[PBE+U] monoclinic Rb₄NiMn₂O₆ (C2/m, No. 12): unit-cell edge length a = 9.723 Å, unit-cell edge length b = 6.474 Å, unit-cell edge length c = 8.207 Å, β (conventional cell) = 92.00 deg
[r2SCAN meta-GGA] tetragonal Ti₆ZnSn (P4/mmm, No. 123): unit-cell edge length a = 4.062 Å, unit-cell edge length c = 16.46 Å, volumetric mass density = 5.761 g/cm3, mean nearest-neighbour distance = 2.845 Å, shortest Zn–neighbor distance in the first coordination shell = 2.831 Å, longest Zn bond length in the first coordination shell = 2.872 Å
[DFT (PBEsol)] KH2PO3S (Cm), +1% biaxial strain in the (001) plane: unit-cell edge length a = 6.555 Å, unit-cell edge length b = 6.317 Å, unit-cell edge length c = 5.883 Å, volumetric mass density = 2.201 g/cm3, mean nearest-neighbour distance = 1.505 Å, shortest H–neighbor distance in the first coordination shell = 1.056 Å [measured: KH2PO3S (Cm): a = 6.549, b = 6.317, c = 5.894 Å (293 K, X-ray diffraction, on the paper's own axes)]
[HSE06+D3] C20H16 (P-1): unit-cell edge length a = 7.625 Å, unit-cell edge length b = 7.746 Å, unit-cell edge length c = 12.32 Å, volumetric mass density = 1.287 g/cm3, mean nearest-neighbour distance = 1.142 Å, shortest C–neighbor distance in the first coordination shell = 1.064 Å [measured: a = 7.632, b = 7.818, c = 12.445 Å (single crystal, 143 K, single-crystal X-ray diffraction, on the paper's own axes)]
[HSE06 hybrid DFT] A-type yttrium oxide (P-3m1, No. 164), uniaxial strain ∥ [11-20]: -2%: unit-cell edge length a = 3.673 Å, unit-cell edge length c = 5.858 Å, volumetric mass density = 5.585 g/cm3, mean nearest-neighbour distance = 2.252 Å, shortest O–neighbor distance in the first coordination shell = 2.187 Å, longest O bond length in the first coordination shell = 2.662 Å [measured: unstrained Y2O3 (Ia-3): density = 5.01 g/cm³ (theoretical density)]
[DFT (PBEsol)] orthorhombic MnCoNi₆ (Pmm2, No. 25): unit-cell edge length a = 4.009 Å, unit-cell edge length b = 4.934 Å, unit-cell edge length c = 4.289 Å, volumetric mass density = 9.122 g/cm3, mean nearest-neighbour distance = 2.438 Å, shortest Co–neighbor distance in the first coordination shell = 2.448 Å
[r2SCAN meta-GGA] Rh2ZnPdBi8 (Fmmm): unit-cell edge length a = 9.529 Å, unit-cell edge length b = 9.598 Å, unit-cell edge length c = 13.67 Å, volumetric mass density = 10.88 g/cm3, mean nearest-neighbour distance = 2.910 Å
[DFT (PBEsol)] hexagonal CoPd₅ (P-6m2, No. 187), (0001) in-plane biaxial strain of +0.8%: unit-cell edge length a = 2.735 Å, unit-cell edge length c = 13.11 Å, volumetric mass density = 11.56 g/cm3, mean nearest-neighbour distance = 2.643 Å, shortest Co–neighbor distance in the first coordination shell = 2.551 Å, longest Co bond length in the first coordination shell = 2.735 Å
[r2SCAN meta-GGA] rhombohedral MnNbO₃ (R-3c, No. 167), non-spin-polarized: unit-cell edge length a = 4.982 Å, unit-cell edge length c = 15.74 Å, volumetric mass density = 5.766 g/cm3, mean nearest-neighbour distance = 1.870 Å
[r2SCAN meta-GGA] monoclinic Cs₄MgCdPb₂ (C2/m, No. 12): unit-cell edge length a = 9.067 Å, unit-cell edge length b = 12.22 Å, unit-cell edge length c = 6.981 Å, volumetric mass density = 4.647 g/cm3, mean nearest-neighbour distance = 3.475 Å, β (conventional cell) = 90.16 deg
[r2SCAN meta-GGA] PdNi2Si4 (R-3m): unit-cell edge length a = 3.667 Å, unit-cell edge length c = 24.44 Å, volumetric mass density = 5.884 g/cm3, mean nearest-neighbour distance = 2.327 Å
[r2SCAN meta-GGA] orthorhombic BaIr₂Ga₅ (Immm, No. 71): unit-cell edge length a = 4.221 Å, unit-cell edge length b = 7.174 Å, unit-cell edge length c = 10.86 Å, volumetric mass density = 8.792 g/cm3, mean nearest-neighbour distance = 2.575 Å, shortest Ba–neighbor distance in the first coordination shell = 3.579 Å
[HSE06+D3] rhombohedral C₃I₃P₃ (R-3c, No. 167), under 3 GPa: unit-cell edge length a = 8.623 Å, unit-cell edge length c = 19.78 Å, volumetric mass density = 3.986 g/cm3, mean nearest-neighbour distance = 1.835 Å, P-site bond length averaged over the 2 nearest neighbours = 1.706 Å
[rev-vdW-DF2] monoclinic PNO₂H₆ (C2/m, No. 12) (remark: doubtful): unit-cell edge length a = 7.516 Å, first-shell ⟨d⟩ at the H site = 1.438 Å
[HSE06+D3] CBrAs (R3m), -1% biaxial strain in the (0001) plane: unit-cell edge length a = 6.915 Å, unit-cell edge length c = 7.197 Å, volumetric mass density = 2.788 g/cm3, mean nearest-neighbour distance = 1.698 Å, shortest As–neighbor distance in the first coordination shell = 1.656 Å, longest As bond length in the first coordination shell = 1.656 Å
[r²SCAN+rVV10] orthorhombic MnNiSeS (Pmm2, No. 25), uniaxial strain ∥ [010]: +1%: unit-cell edge length a = 3.583 Å, unit-cell edge length b = 3.659 Å, unit-cell edge length c = 5.244 Å, volumetric mass density = 5.425 g/cm3, mean nearest-neighbour distance = 2.206 Å, shortest Ni–neighbor distance in the first coordination shell = 2.181 Å